DFT results

## B19 PtV, +3.6% axial strain in the [100] direction
r2SCAN+rVV10 results
Fermi-surface average of v$_F$: 3.125 10⁵ m/s

## TaNbCo6 (space group Pmm2)
DFT-r2SCAN results
longitudinal wave velocity of the polycrystalline aggregate: 5.495 km/s
polycrystalline transverse sound velocity: 2.839 km/s
Debye temperature from elastic constants: 410.4 K

## TaAu$_2$ intermetallic (space group Cmmm), lattice fixed to that of TaRh$_2$
DFT-PBEsol results
electronic density of states near the Fermi level (within about 0.2 eV): 0.846 states/eV per atom

## lead zirconium tin oxide Pb$_2$ZrSnO$_6$ (space group Pm)
DFT (LDA) results
computed E$_g$^dir: 2.352 eV

## lead mercury telluride Pb$_3$HgTe$_4$ (space group P4/mmm)
DFT (LDA) results
reflectance (589 nm): 67.87 %
n(589 nm): 4.169
extinction coefficient κ (λ = 589 nm): 5.019
n(193 nm): 1.436
extinction coefficient κ (λ = 193 nm): 1.775

## TaSi2 (space group C2/m), -3% uniaxial strain along [001]
PET-OMAD-S (machine-learned potential) results
cell volume per atom: 15.6 A^3/atom
experiment: unstrained TaSi2 (P6422): volume 14.47 Å³/atom (diffraction)

## Y$_2$Ni$_3$ intermetallic (space group Cmce)
DFT-HSE06 results
bulk elastic modulus: 101 GPa

## C$_4$HN$_5$ (space group P2$_1$/c), under biaxial strain of +1.6% in the (010) plane
r2SCAN+D3(BJ) results
hole effective mass m$_h$* harmonically averaged over directions: 6.034 m_0

## calcium scandium oxide Ca$_3$Sc$_2$O$_6$ (space group I4/mmm)
DFT-r2SCAN results
formation enthalpy: -3.35 eV per atom

## caesium hydride (CsH) (space group Pm$\bar{3}$m), under biaxial strain of +2% in the (111) plane
DFT-PBEsol results
frequency of the lowest Γ-point optical mode (negative values denote imaginary frequencies): 308.5 cm^-1
average electronic part of the relative permittivity: 3.879
orientationally averaged refractive index in the long-wavelength limit: 1.970
n$_e$ − n$_o$: -0.004
experiment: unstrained CsH (Fm-3m): refractive index 1.28 (at 589 nm)

## Ga$_2$InB$_3$As$_6$ (space group P3m1)
PET-OMat-S (machine-learned potential) results
frequency of the lowest Γ-point optical mode (negative values denote imaginary frequencies): 31.14 cm^-1

## indium gallium aluminum nitride In$_5$GaAlN$_7$ (space group R3m)
vdW-DF2 results
computed E$_g$^dir: 0.609 eV